First-principles data

Within r2SCAN, Ti$_2$CrGa$_2$ (P4/mbm) is found to have a lattice constant a of 6.693 Å, a lattice constant c of 3.556 Å, a density of 5.988 g/cm³, a mean distance to the nearest neighbour of 2.560 Å and a mean distance from Cr to its 4 nearest neighbours of 2.615 Å.

Bi substituting for Ta in wolframite-type ScTaO4 (P2/c) (1 in 4) was studied in HSE06, where its lattice constant a equals 4.825 Å, its lattice constant b equals 5.714 Å, its lattice constant c equals 5.150 Å, its mean distance from the doped site to its 6 nearest neighbours equals 2.083 Å and its change in volume per atom equals 1.832 %.

Within r2SCAN, a La substitutional on Ti (6-fold site) in Ti$_3$C$_2$Si MAX phase (5.56% La) is found to have a lattice constant a of 3.122 Å, a lattice constant c of 17.95 Å, a mean distance from the doped site to its 6 nearest neighbours of 2.442 Å and a change in volume per atom of 5.168 %.

Within r2SCAN, ordered GaP$_{0.625}$As$_{0.375}$ (R3m) is found to have a lattice constant a of 3.911 Å and a lattice constant c of 76.67 Å.

ordered AlAs$_{0.6}$Sb$_{0.4}$ (R3m) was studied in r2SCAN, where its lattice constant a equals 4.154 Å and its lattice constant c equals 51.02 Å.

ordered In$_{0.2}$Ga$_{0.8}$As$_{0.4}$Sb$_{0.6}$ (F222) was studied in r2SCAN, where its lattice constant a equals 6.024 Å, its lattice constant b equals 6.024 Å and its lattice constant c equals 30.31 Å.

Rb$_2$MgMnF$_6$ (P4/mmm) was studied in r2SCAN (remark: not the ground state), where its lattice constant a equals 5.851 Å, its lattice constant c equals 4.149 Å, its density equals 4.257 g/cm³, its mean distance to the nearest neighbour equals 2.206 Å and its mean distance from Rb to its 12 nearest neighbours equals 2.929 Å.

V$_3$WMo$_4$ (P4/mmm) was studied in r2SCAN, where its lattice constant a equals 4.366 Å and its lattice constant c equals 6.170 Å.

Within PBEsol, MgNi$_4$O$_8$ (R-3m) is found to have a lattice constant a of 5.647 Å and a lattice constant c of 14.59 Å.

Within r2SCAN, a Ta substitutional on Pd in Pd$_2$In$_3$ (P-3m1) (1 in 12) is found to have a lattice constant a of 4.589 Å, a lattice constant c of 5.552 Å, a mean distance from the doped site to its 11 nearest neighbours of 2.915 Å and a change in volume per atom of 1.530 %.

A two-dimensional structure of ScSeCl was studied in r2SCAN, where its lattice constant a equals 3.758 Å, its lattice constant b equals 5.370 Å and its height between the outermost atoms equals 5.477 Å.

Cl substituting for Se (site 2 of 3) in Cd8SSe3Te4 (P3m1) (1 in 9) was studied in r2SCAN, where its lattice constant a equals 4.484 Å, its lattice constant c equals 29.20 Å, its mean distance from the doped site to its 4 nearest neighbours equals 2.834 Å and its change in volume per atom equals 0.864 %.

A Hf substitutional on Ti (site 1 of 5) in TiAl (titanium aluminide) (P3m1) (1 in 20) was studied in r2SCAN, where its lattice constant a equals 2.923 Å, its lattice constant c equals 22.63 Å, its mean distance from the doped site to its 12 nearest neighbours equals 2.908 Å and its change in volume per atom equals 0.829 %.

Within r2SCAN, Li$_2$TlAlSe$_4$ (I-4) is found to have a lattice constant a of 5.947 Å and a lattice constant c of 11.41 Å.

Within r2SCAN, chalcopyrite cadmium germanium arsenide is found to have a lattice constant a of 5.991 Å and a lattice constant c of 11.28 Å. In the lab, it shows a = 5.943, c = 11.217 Å (tetragonal).

Within r2SCAN, Ag substituting for Ni in Ni3In (P63/mmc) (8.33% Ag) is found to have a lattice constant a of 5.352 Å, a lattice constant c of 4.242 Å, a mean distance from the doped site to its 12 nearest neighbours of 2.671 Å and a change in volume per atom of 3.442 %.

A Ge substitutional on As (next to 2 Al and 2 Ga) in Ga$_2$AlAs$_3$ (I-4m2) (under -1.2% of biaxial strain in the (001) plane, 6.67% Ge) was studied in PBEsol, where its lattice constant a equals 3.963 Å, its lattice constant c equals 17.33 Å, its mean distance from the doped site to its 4 nearest neighbours equals 2.428 Å and its change in volume per atom equals 0.254 %.

Mg$_3$La$_3$Pt$_2$Pd (P-62m) was studied in r2SCAN, where its lattice constant a equals 7.710 Å, its lattice constant c equals 4.142 Å, its density equals 7.680 g/cm³, its mean distance to the nearest neighbour equals 2.928 Å and its shortest distance between two atoms equals 2.751 Å.

Nb$_5$Ge (Cmmm) was studied in r2SCAN, where its lattice constant a equals 4.432 Å, its lattice constant b equals 13.61 Å and its lattice constant c equals 3.475 Å.

Ba$_4$BiTeO (Cmcm) was studied in r2SCAN, where its lattice constant a equals 7.382 Å, its lattice constant b equals 19.20 Å and its lattice constant c equals 7.316 Å.

Within r2SCAN, CdSn$_3$Te$_4$ (P4/mmm) is found to have a lattice constant a of 4.456 Å and a lattice constant c of 12.56 Å.

Within r2SCAN, Mo$_4$RuPt$_2$Ni (Amm2) is found to have a lattice constant a of 4.460 Å, a lattice constant b of 5.465 Å, a lattice constant c of 9.565 Å, a density of 13.30 g/cm³, a mean distance to the nearest neighbour of 2.717 Å and a mean distance from Ru to its 12 nearest neighbours of 2.743 Å.

Within r2SCAN, SrCuBi (P6$_3$/mmc) is found to have a lattice constant a of 4.632 Å and a lattice constant c of 8.948 Å. As measured, it has a = 4.62, c = 8.84 Å (single crystal, single-crystal X-ray photographs).

Within r2SCAN, KTlTe$_2$ (I4/mcm) is found to have a lattice constant a of 8.731 Å, a lattice constant c of 7.501 Å, a density of 5.792 g/cm³, a mean distance to the nearest neighbour of 3.109 Å and a mean distance from Tl to its 4 nearest neighbours of 2.907 Å.

A Hf substitutional on Zr in ZrNbW$_4$ (F-43m) (1 in 4) was studied in r2SCAN, where its lattice constant a equals 7.547 Å, its mean distance from the doped site to its 16 nearest neighbours equals 3.158 Å and its change in volume per atom equals -0.221 %.

Within r2SCAN, In4Al4As5Sb3 (Cm) is found to have a lattice constant a of 28.14 Å, a lattice constant b of 4.282 Å and a lattice constant c of 7.433 Å.

Within HSE06, a Nb substitutional on vanadium (site 2 of 2) in SrTa$_2$V$_2$O$_{11}$ (Cm) (1 in 4) is found to have a lattice constant a of 9.641 Å, a lattice constant b of 5.541 Å, a lattice constant c of 9.624 Å, a mean distance from the doped site to its 4 nearest neighbours of 1.833 Å and a change in volume per atom of 1.337 %.

Within r2SCAN, CoNi7Ge4 (Pm) is found to have a lattice constant a of 5.117 Å, a lattice constant b of 3.755 Å and a lattice constant c of 7.187 Å.

Within PBEsol, MnFe$_3$Co (Imm2) (remark: doubtful) is found to have a lattice constant a of 2.412 Å, a lattice constant b of 3.485 Å, a lattice constant c of 12.09 Å, a density of 9.191 g/cm³, a mean distance to the nearest neighbour of 2.409 Å and a shortest distance between two atoms of 2.403 Å.

A Pb substitutional on Ge (6-fold site) in BaGe$_7$P$_{12}$ (R-3) (14.3% Pb) was studied in HSE06, where its lattice constant a equals 12.90 Å, its lattice constant c equals 9.363 Å, its mean distance from the doped site to its 6 nearest neighbours equals 2.764 Å and its change in volume per atom equals 3.595 %.

Mg3Sc4Cu (P4/mmm) was studied in r2SCAN, where its lattice constant a equals 3.316 Å and its lattice constant c equals 15.85 Å.

In substituting for Ge in Y2GeMoO8 (I-4) (1 in 4) was studied in r2SCAN, where its lattice constant a equals 5.136 Å, its lattice constant c equals 11.08 Å, its mean distance from the doped site to its 4 nearest neighbours equals 2.046 Å and its change in volume per atom equals 2.057 %.